Simulation summary

Ca6VCo3O12 in C2
functional: PBE+U
ΔHf: -2.61 eV per atom

SnGe in C2/m
functional: PET-OMAD-S (machine-learned potential)
remark: without LO-TO splitting
highest phonon wavenumber at q = 0 (without LO–TO splitting): 159 cm^-1

Pb3HfTi2O9 in P4mm
functional: DFT-PBEsol
remark: doubtful
unit-cell parameter c: 12.45 Å
mean bond length between the Hf site and its 5 nearest neighbours: 2.022 Å

In4P3As in P3m1
functional: DFT-PBEsol
ΔHf: -0.19 eV per atom

CoTaC2 in Pnma
functional: DFT-PBE
largest on-site spin moment: 0.000 μ_B

In2AlAs3 in P3m1
functional: DFT-r2SCAN
remark: without LO-TO splitting
highest phonon wavenumber at q = 0 (without LO–TO splitting): 367 cm^-1

Ge (germanium) in P63/mmc
functional: DFT-PBEsol
wavenumber of the lowest-lying optical phonon at the Brillouin zone centre (negative if imaginary): -41.10 cm^-1

HfZr7N8 in I4/mmm
functional: DFT-PBE
lattice parameter along the a axis: 4.586 Å
unit-cell parameter c: 18.36 Å
density ρ: 7.990 g/cm³
average nearest-neighbor distance: 2.286 Å
minimum first-shell distance around Zr: 2.289 Å
distance from zirconium to the furthest atom in its first coordination sphere: 2.322 Å

GeSi7C8 in Pm
functional: PET-OMAD-S (machine-learned potential)
bulk modulus B: 209 GPa

VWO5 in I4mm
functional: DFT-PBE
density of states within about 0.2 eV of the Fermi energy: 0.332 states/eV per atom

MgB2Br8 in P-3m1
functional: PBE+D3(BJ)
lattice parameter along the a axis: 6.890 Å
unit-cell parameter c: 8.096 Å
density ρ: 3.418 g/cm³
average nearest-neighbor distance: 2.078 Å
minimum first-shell distance around Br: 1.954 Å
distance from bromine to the furthest atom in its first coordination sphere: 2.056 Å

LaAlSi in I41md, +1% biaxial strain in the (001) plane
functional: DFT-PBE
lattice parameter along the a axis: 4.367 Å
unit-cell parameter c: 14.60 Å
density ρ: 4.626 g/cm³
average nearest-neighbor distance: 2.717 Å
minimum first-shell distance around Al: 2.448 Å
distance from aluminum to the furthest atom in its first coordination sphere: 2.493 Å
lab value: unstrained LaAlSi (I41md): a = 4.306, c = 14.664 Å (single crystal, 150 K, single-crystal X-ray diffraction)

TiMoTe4 in P-6m2, +3% biaxial strain in the (0001) plane
functional: DFT (LDA)
density of states within about 0.2 eV of the Fermi energy: 0.349 states/eV per atom

Pd2ZnBi in Fm-3m, on the lattice of Pd2AgBi
functional: PET-OMAD-S (machine-learned potential)
C11: 115.1 GPa
C12: 102.9 GPa
C44: -23.46 GPa

rock-salt lithium chloride in Fm-3m, +3% biaxial strain in the (110) plane
functional: GW (G₀W₀@PBEsol)
calculated band gap: 8.60 eV
lab value: unstrained LiCl (Fm-3m): band gap = 9.33 eV

MnCo2Ge in Fm-3m
functional: DFT-PBEsol
density of states within about 0.2 eV of the Fermi energy: 0.321 states/eV per atom
mean Fermi velocity ⟨vF⟩: 5.013 10⁵ m/s
spin polarisation near the Fermi level: 97.59 %
isotropic shear modulus μ (Hill approximation): 103.3 GPa
VRH Young's modulus: 269.4 GPa
C11: 312.6 GPa

AgZn3SbO6 in R-3c
functional: DFT-r2SCAN
remark: doubtful: it includes the strain energy of another functional's geometry
ΔHf: -1.26 eV per atom

Co2Pt3Si10 in I4/mmm
functional: DFT (LDA)
density of states within about 0.4 eV of the Fermi energy: 0.193 states/eV per atom

Ir2PdNiGe4 in Pm
functional: PET-OMat-S (machine-learned potential)
bulk modulus B: 146 GPa

Co8SiGe3 in Imm2
functional: MACE-MPA-0 (machine-learned potential)
average volume per atom: 11.5 Å³/atom

CdZn3Se4 in P-43m, +0.8% biaxial strain in the (001) plane
functional: Stillinger-Weber (force field)
strain energy: 0.945 meV atom⁻¹
mean in-plane stress σ∥ (positive = tensile): 0.788 GPa

SiGe in P3m1, at 3 GPa
functional: PBE0
calculated lowest direct bandgap: 2.317 eV

PtAs2 in Pa-3
functional: DFT-HSE06
calculated band gap: 0.71 eV
lab value: band gap = 0.8 eV (thermal gap)

ZrTiV2O8 in Imm2
functional: DFT-HSE06
largest on-site spin moment: 0.785 μ_B